Computed values

- ordered Al0.375In0.25Ga0.375N in P-4, no. 81: HSE06@PBE theoretical band gap 2.76 eV
- MoH in P4_2/mmc, no. 131, substitutional F impurity at the H site (F_{H}), 25% F doping: PBE density of states within about 0.4 eV of the Fermi level 0.519 states/eV per atom
- PbSb2O6 in P-31m, no. 162: r²SCAN lattice constant a 5.318 Å, lattice constant c 5.406 Å [experimental value: a = 5.295, c = 5.372 Å (diffraction)]
- Ga2Ge2O7 in C2/c, no. 15, (001) facet, 9.3 Å thick film: SCAN (remark: doubtful: it includes the strain energy of another functional's geometry) surface energy 1.07 J/m²
- Li2GeO3 in Cmc2_1, no. 36, (100) facet, 9.6 Å thick film: PBE+D3 theoretical band gap 3.77 eV [experimental value: bulk Li2GeO3 (Cmc21): optical gap = 6.0 eV]
- KNbO3 in Pm, no. 6, neutral missing O atom (v_{O}) (6-fold site), 30-atom supercell, referenced to the pure elements: SevenNet-0 (machine-learned potential) defect formation energy 4.09 eV
- Se in P3_121, no. 152, neutral O at an interstitial site (O_{i}), in-plane strain: -0.8% biaxial, plane: (0001), cell size: 27 atoms, μ_i = μ_i(pure element): SCAN (remark: doubtful: it includes the strain energy of another functional's geometry) defect formation energy -0.06 eV
- W2MoS4Se2, P substituting for Se (next to 2 Mo and 1 W) in a sheet, 1 in 6: revTPSS (remark: doubtful: the moment doesn't fit the electron count, so bands are partly filled on this k-mesh) net spin moment of the cell 0.555 μB, largest spin moment on one atom 0.058 μB